Calculated properties

B-Ta2O5 (space group C2/c), Ir substituting for Ta, 1 in 8 by HLE16 (remark: doubtful) => calculated width of the largest electronic gap close to E_F 0.939 eV; vs experiment: undoped Ta2O5 (phase not stated): band gap 4.0 eV (approximate)
B4P2AsSb (space group P-4m2) by MS1 => calculated width of the largest electronic gap close to E_F 1.125 eV, calculated occupied-unoccupied gap 1.125 eV
CdZn2Se3 (space group I-4m2) by HSE06 hybrid DFT => calculated width of the largest electronic gap close to E_F 1.918 eV, calculated occupied-unoccupied gap 1.918 eV
M-type gadolinium tantalate, point defect Al_Ta, 1 of 4 replaced by DSH => calculated width of the largest electronic gap close to E_F 3.630 eV, calculated occupied-unoccupied gap 2.649 eV, net μ_spin per cell 26 Bohr magnetons, largest local magnetic moment (spin contribution) 6.990 Bohr magnetons
Sr2LuBiO6 (space group C2/m), point defect Hf_Lu, 1 of 4 replaced by optPBE-vdW => calculated width of the largest electronic gap close to E_F 2.171 eV, calculated occupied-unoccupied gap 0.000 eV
H3Sn2PCO3Cl2 (space group P-1), point defect N_C, 1 of 4 replaced by r2SCAN+rVV10 => calculated width of the largest electronic gap close to E_F 2.551 eV, calculated occupied-unoccupied gap 0.000 eV
ordered Ge0.4Si0.6 (space group I-4m2) by HSE06 hybrid DFT => calculated width of the largest electronic gap close to E_F 1.016 eV, calculated occupied-unoccupied gap 1.016 eV
MgZn3Sn2O8 (space group C2/m), neutral point defect V_Sn, 28-atom simulation cell by HSE06 hybrid DFT => calculated width of the largest electronic gap close to E_F 1.042 eV, calculated occupied-unoccupied gap 0.161 eV, net μ_spin per cell 4 Bohr magnetons, largest local magnetic moment (spin contribution) 0.812 Bohr magnetons
α-gallium(III) oxide, point defect Te_Ga, 1 of 16 replaced by r2SCAN meta-GGA => calculated width of the largest electronic gap close to E_F 2.211 eV, calculated occupied-unoccupied gap 0.000 eV; vs experiment: undoped Ga2O3 (α, corundum, R-3c): band gap 5.1 eV
GeGa2O4 (space group Ama2) by vdW-DF-cx => calculated width of the largest electronic gap close to E_F 3.347 eV, calculated occupied-unoccupied gap 3.347 eV
Cd3Hg2ZnS6 (space group P3m1), point defect Cl_S (next to 4 Cd), 1 of 18 replaced by HSE06 hybrid DFT => calculated width of the largest electronic gap close to E_F 0.952 eV, calculated occupied-unoccupied gap 0.000 eV
ordered In0.25Ga0.75P (space group Amm2), point defect Cd_In, 1 of 4 replaced by HSE06 hybrid DFT => calculated width of the largest electronic gap close to E_F 1.657 eV, calculated occupied-unoccupied gap 0.000 eV
Sb2Se2Te (space group R-3m), point defect Hg_Sb, 1 of 14 replaced by HSE06+D3(BJ) => calculated width of the largest electronic gap close to E_F 0.610 eV, calculated occupied-unoccupied gap 0.000 eV
AuAgC4N4 (space group P2/c), As substituting for N (site 2 of 2), 1 in 16 by AM05 => calculated width of the largest electronic gap close to E_F 2.600 eV, calculated occupied-unoccupied gap 2.600 eV
Pb2Cd2SSe3 (space group P1), neutral point defect V_Se (site 1 of 3), 32-atom simulation cell by r2SCAN0 => calculated width of the largest electronic gap close to E_F 2.169 eV, calculated occupied-unoccupied gap 2.169 eV
antifluorite lithia, point defect Cd_Li, doped with 3.85% cadmium by HSE06 hybrid DFT (remark: doubtful: the cells may differ in a second way, such as a distortion that only some of them made, so their differences needn't come from the stated change) => calculated width of the largest electronic gap close to E_F 3.103 eV, calculated occupied-unoccupied gap 1.000 eV; vs experiment: undoped Li2O (Fm-3m): optical gap 6.6 eV (optical absorption)
Rb2Cd5As4 (space group Cmcm) by HSE06 hybrid DFT => calculated width of the largest electronic gap close to E_F 0.310 eV, calculated occupied-unoccupied gap 0.310 eV
tetragonal zircon BVO (space group I4_1/amd), point defect Co_Bi, doped with 12.5% cobalt by DD-r2SCANH => calculated width of the largest electronic gap close to E_F 2.894 eV, calculated occupied-unoccupied gap 2.894 eV, net μ_spin per cell 4 Bohr magnetons, largest local magnetic moment (spin contribution) 3.176 Bohr magnetons
lithium niobate-type zinc metagermanate by optPBE-vdW => calculated width of the largest electronic gap close to E_F 1.884 eV, calculated occupied-unoccupied gap 1.884 eV
ZrSHBr, neutral point defect V_Zr in a sheet, 48-atom simulation cell by HSE06 hybrid DFT => calculated width of the largest electronic gap close to E_F 1.917 eV, calculated occupied-unoccupied gap 0.718 eV, net μ_spin per cell 2 Bohr magnetons, largest local magnetic moment (spin contribution) 0.168 Bohr magnetons
RbLiCrO4 (space group P31c) by DD-RSH-CAM => calculated width of the largest electronic gap close to E_F 7.054 eV, calculated occupied-unoccupied gap 7.054 eV
2H-silver aluminum oxide, point defect Ru_Ag, 1 of 8 replaced by HSE06 hybrid DFT => calculated width of the largest electronic gap close to E_F 0.325 eV, calculated occupied-unoccupied gap 0.069 eV, net μ_spin per cell 3 Bohr magnetons, largest local magnetic moment (spin contribution) 1.835 Bohr magnetons; vs experiment: undoped AgAlO2 (Pna21): band gap 2.83 eV
ordered Mg0.625Zn0.375O (space group I4/mmm) by vdW-DF3-opt2 => calculated width of the largest electronic gap close to E_F 1.943 eV, calculated occupied-unoccupied gap 1.943 eV
RbLaTl2Br6 (space group R3), point defect Se_Br (2-fold site), doped with 8.33% selenium by CAM-B3LYP (remark: doubtful) => calculated width of the largest electronic gap close to E_F 4.304 eV